Computed values

Measurements on NaMoO2(PO4) (P21/c) find a volume of 12.76 Å³/atom (diffraction). At the r²SCAN level, orthorhombic NaMoO2(PO4) (space group No. 70) shows a volume of 14.5 Å³/atom.